First-principles data

We ran MACE-MPA-0 (machine-learned potential) on Rb$_{2}$OsBr$_{6}$ (Fm-3m) and found that its mean atomic volume is 35 A^3/atom. We ran GGA-PBE on β-Ge$_{3}$N$_{4}$ (P6$_{3}$/m) (+2.4% strain applied along the [0001] axis) and found that its unit-cell edge length a is 8.084 angstrom, its unit cell dimension c is 3.186 angstrom, its ρ is 5.045 g/cm³, its average distance from each atom to its closest neighbor is 1.855 angstrom, its shortest Ge–neighbor distance in the first coordination shell is 1.850 angstrom and its longest Ge–neighbour distance in the first coordination sphere is 1.874 angstrom. When unstrained Ge3N4 (P63/m) is measured, a = 8.038, c = 3.074 Å (powder). When unstrained Ge3N4 (hexagonal) is measured, the density is 5.25 g/cm³ (powder, 298 K). When ZnTiO$_{3}$ (Pna2$_{1}$) ((001)-plane biaxial strain: +3%, cell clamped out of plane) is calculated with GGA-PBE, the strain-induced change in total energy is 15.70 meV/atom and the mean in-plane stress σ$_{∥}$ (positive = tensile) is 8.341 GPa. When RbTiOSe (Pmm2) is calculated with HSE, the magnetization M is 0.2 μ_B/atom. We ran rev-vdW-DF2 on ZrS2 (Pca21) (-1.5% uniaxial strain along [100]) and found that its hole effective mass (harmonic mean over directions) is 0.421 m_e. We ran GGA-PBE on SrHfO3 (Cmcm) (+1% uniaxial strain along [100], other dimensions held) and found that its strain-induced change in total energy is 1.109 meV/atom and its uniaxial normal stress (compression negative) is 2.799 GPa. When SnGeSe2 (R-3m) (-0.75% uniaxial strain along [1-100]) is calculated with PET-OMAD-S (machine-learned potential), the mean atomic volume is 24 A^3/atom. We ran GGA-PBE on Ta3NbAs3P (C2) (+0.8% biaxial strain in the (001) plane) and found that its longest As–neighbour distance in the first coordination sphere is 2.666 angstrom and its strain component in the direction normal to (001) is -0.323 %.